STe2Zn3 in Cc, monoclinic was studied in Stillinger-Weber (force field), where its atomic volume equals 25.4 Å³/atom.
IrNi8Ta2 in C2/m, monoclinic was studied in DFT (PBEsol), where its atomic volume equals 11.9 Å³/atom.
stannous oxide in Pmn21, orthorhombic was studied in vdW-DF, where its atomic volume equals 22.7 Å³/atom. Measurements on SnO (P4/nmm) find a volume of 18.13 Å³/atom (296 K, diffraction).
Within SCAN, BaPt in P63/mmc, hexagonal is found to have an atomic volume of 30.3 Å³/atom. Experiment gives it a volume of 30.01 Å³/atom (293 K, diffraction).
Cl5FTcTl2 in I4mm, tetragonal was studied in DFT (PBEsol), where its atomic volume equals 23.9 Å³/atom.
Within r2SCAN+rVV10, CoGe2LaSi in Fmm2, orthorhombic is found to have an atomic volume of 17.8 Å³/atom.
Within PET-MAD-S 1.6 (machine-learned potential), Ge2NSc4 in I4/mmm, tetragonal is found to have an atomic volume of 18.2 Å³/atom.
Within r2SCAN meta-GGA, AsGaIn4P4 in Imm2, orthorhombic is found to have an atomic volume of 25.1 Å³/atom.